Calculated properties

r²SCAN0 gives dysprosium orthotantalate (space group P2/c) a volume of 12 A^3/atom. Measurements on it find a volume of 12.36 Å³/atom (diffraction). r2SCAN gives (C$_{5}$H$_{5}$NBr)(BF$_{4}$) (space group C2/c) a volume of 12 A^3/atom. Measurements on it find a volume of 12.44 Å³/atom (273 K, diffraction). PBE0 predicts that MgV$_{2}$O$_{5}$ (space group Cmcm) has a volume of 13 A^3/atom. r2SCAN predicts that CuBeGaSe$_{3}$ (space group I$\bar{4}$2d) has a volume of 20 A^3/atom. r2SCAN gives Ba$_{3}$Ge$_{2}$N$_{2}$ (space group P2$_{1}$/m) a volume of 26 A^3/atom. As measured, it has a volume of 25.83 Å³/atom (diffraction). r2SCAN predicts that Hg2Mo2O7 (space group P-1) has a volume of 15 A^3/atom. r2SCAN predicts that AlTi2V2N3 (space group P63/mmc) has a volume of 11 A^3/atom. HSE06 predicts that wolframite-type scandium orthotantalate has a volume of 12 A^3/atom. r2SCAN predicts that TiCuSiAs (space group P4/nmm) has a volume of 15 A^3/atom. r2SCAN predicts that hcp Y (space group P63/mmc) has a volume of 34 A^3/atom. In experiments on it, the volume is 33.01 Å³/atom (diffraction). r2SCAN predicts that KPdP (space group P21/c) has a volume of 24 A^3/atom. r2SCAN gives HoRh$_{2}$P$_{2}$ (space group P4/nmm) a volume of 16 A^3/atom. r²SCAN+rVV10 predicts that CuCd$_{2}$GaTe$_{4}$ (space group I$\bar{4}$) has a volume of 30 A^3/atom. r2SCAN predicts that Cs3Ag7 (space group Cmmm) has a volume of 30 A^3/atom. r2SCAN predicts that Ti$_{3}$C$_{2}$ (space group P$\bar{3}$m1) has a volume of 12 A^3/atom. r²SCAN+rVV10 gives NaLiSe (space group Pnma) a volume of 19 A^3/atom. r²SCAN+rVV10 gives PbSb$_{2}$Te$_{4}$ (space group R$\bar{3}$m) a volume of 33 A^3/atom. r²SCAN+D4 gives niobium hemicarbide (space group P$\bar{3}$m1) a volume of 14 A^3/atom. r2SCAN gives Ca3Co4Si4 (space group I-43m) a volume of 16 A^3/atom. r2SCAN predicts that Cu$_{2}$CoO$_{3}$ (space group Pmmn) has a volume of 10 A^3/atom. Measurements on Cu2CoO3 (Pmmn) find a volume of 9.98 Å³/atom (diffraction). r2SCAN predicts that La3Bi2Se (space group P-3m1) has a volume of 34 A^3/atom. HSE06 gives Cu2ZnGeTeS3 (space group P1) a volume of 21 A^3/atom. r²SCAN+rVV10 gives DyAlCO (space group R-3m) a volume of 13 A^3/atom. r²SCAN+U gives Cu$_{2}$Mg$_{3}$O$_{5}$ (space group C2/m) a volume of 10 A^3/atom. r²SCAN+rVV10 gives Bi$_{2}$SnTe$_{4}$ (space group R$\bar{3}$m) a volume of 34 A^3/atom. r2SCAN predicts that Mn$_{8}$Co (space group I4/mmm) has a volume of 14 A^3/atom. r2SCAN predicts that Cs$_{2}$Zr(BO$_{3}$)$_{2}$ (space group R$\bar{3}$m) has a volume of 16 A^3/atom. r²SCAN+U gives Au$_{2}$V$_{2}$O$_{7}$ (space group C2/c) a volume of 16 A^3/atom. r2SCAN predicts that copper indium ditelluride (space group I$\bar{4}$2d) has a volume of 30 A^3/atom. Measurements on CuInTe2 (I-42d) find a volume of 29.33 Å³/atom (diffraction). r2SCAN predicts that Sr$_{3}$Ta$_{6}$Si$_{4}$O$_{26}$ (space group P$\bar{6}$2m) has a volume of 14 A^3/atom. Experimentally, Sr3Ta6Si4O26 (P-62m) has a volume of 13.47 Å³/atom (diffraction). r2SCAN predicts that Rh$_{3}$Bi$_{2}$S$_{2}$ (space group I2$_{1}$3) has a volume of 20 A^3/atom. r2SCAN gives ZnTi$_{3}$B$_{4}$ (space group P$\bar{6}$m2) a volume of 11 A^3/atom.